First-principles data

Crystal & Space group & Case & Functional & Remark & Result & lab value \\
\hline
WMoS4 & P-6m2 & - & PET-OMAD-S+D3(BJ) (machine-learned potential) & - & lowest zone-centre optic mode frequency (negative when imaginary) 37.34 cm⁻¹ & - \\
Ga1 Ge2 Sb1 Te5 & P3m1, No. 156 & - & rVV10 & - & cell parameter a 4.272 Å; c lattice constant 17.07 Å; density 6.001 g cm⁻³; mean nearest-neighbor separation 2.965 Å & - \\
Ge1 S4 Sb2 & - & 2D form & LDA & doubtful & electron affinity (EA) 6.20 eV & - \\
HfSiC2 & R3m & on the lattice of TiSiC2 & LDA (VWN) & - & computed VBM–CBM gap 1.10 eV & - \\
Ta3V3GaGe & R3 & - & MS2 & - & electronic density of states near the Fermi level (within about 0.2 eV) 1.421 states/eV per atom & - \\
cubic SrVO$_3$ & Pm$\bar{3}$m, No. 221 & pressure: 12 GPa & r2SCAN & - & electronic density of states near the Fermi level (within about 0.2 eV) 0.293 states/eV per atom; spin polarisation in the vicinity of the Fermi level 64.75 % & - \\
Cd1 Ge1 Te4 Tl2 & I$\bar{4}$2m, No. 121 & -2% [001] uniaxial strain & PBEsol & - & ΔE vs. the undeformed cell 1.851 meV atom⁻¹; applied uniaxial stress (σ > 0 for tension) -0.944 GPa & - \\
Se4 Sn1 Zr1 & Cmmm, No. 65 & pressure: 3 GPa & PET-OMAD-S (machine-learned potential) & - & cell volume per atom 25.3 Å³ per atom & - \\
D022 TaAl$_3$ & - & -1% [110] uniaxial strain & PBEsol & - & average transverse strain 0.137 % & - \\
rock-salt TiC & Fm-3m & - & PBE & - & compression modulus 254 GPa & bulk modulus = 242 GPa (cubic, polycrystal, 293 K) \\
alpha-FeSO$_4$ & - & collinear AFM, moments changing sign from one (010) plane to the next & PBE & - & largest on-site spin moment 3.309 μB; energy relative to the ferromagnetically initialized state -16.56 meV per Fe atom & FeSO4 (CrVO4 type, Cmcm): ordered moment = 4.1 μB (for Fe) \\
trirutile-type Li$_2$TiF$_6$ & - & - & r2SCAN & - & Hill shear modulus 32.95 GPa; Young's modulus (Voigt–Reuss–Hill average) 82.91 GPa; elastic stiffness constant C$_{11}$ 91.60 GPa; elastic stiffness constant C$_{12}$ 53.55 GPa; elastic stiffness constant C$_{13}$ 28.54 GPa & - \\
cubic CaTiO$_3$ & - & under biaxial strain of +1% in the (001) plane & r2SCAN & - & cell volume per atom 11.6 Å³ per atom & unstrained CaTiO3 (Pnma): volume = 11.17 Å³/atom (diffraction) \\
Cl2 Cs2 F4 Si1 & I4/mmm, No. 139 & under biaxial strain of +0.5% in the (110) plane & PBEsol & - & cell volume per atom 22.5 Å³ per atom & - \\
rutile SnO$_2$ & P4$_2$/mnm, No. 136 & - & MACE-MPA-0 (machine-learned potential) & - & cell volume per atom 12.5 Å³ per atom & volume = 11.92 Å³/atom (diffraction) \\
Cu1 Ga1 In1 Li1 O4 & P3m1, No. 156 & - & PBE & - & formation energy per atom -1.41 eV atom⁻¹ & - \\
Mn2 Nb1 Ru4 Ta1 & R$\bar{3}$m, No. 166 & under biaxial strain of -2% in the (0001) plane & MACE-MPA-0 (machine-learned potential) & - & cell volume per atom 14.6 Å³ per atom & - \\
Ge1 S4 Y2 & I$\bar{4}$m2, No. 119 & +2.25% [001] uniaxial strain & r2SCAN & - & computed E$_g$^dir 1.456 eV & - \\
Ba2YInSe5 & Cmc21 & - & PET-MAD-S 1.6 (machine-learned potential) & - & cell volume per atom 30.4 Å³ per atom & volume = 29.37 Å³/atom (153 K, diffraction) \\
ordered Zr$_{0.25}$Ti$_{0.75}$N & I4/mmm, No. 139 & - & LDA & - & computed VBM–CBM gap 0.00 eV & - \\
K5RbS6 & Amm2 & -4.5% biaxial strain in the (100) plane, other dimensions held & PBE & without LO-TO splitting & ω$_{max}$(Γ) 484 cm⁻¹ & - \\
MgTeO & R3 & - & r2SCAN & - & computed E$_g$^dir 0.673 eV & - \\
Cu1 F8 Sb1 Sn2 & P4mm, No. 99 & - & HSE06 & - & computed E$_g$^dir 3.801 eV & - \\
S1 Se1 Te2 Zn4 & P$\bar{4}$2m, No. 111 & - & r2SCAN & - & directionally averaged hole effective mass (harmonic mean) 0.267 m₀ & - \\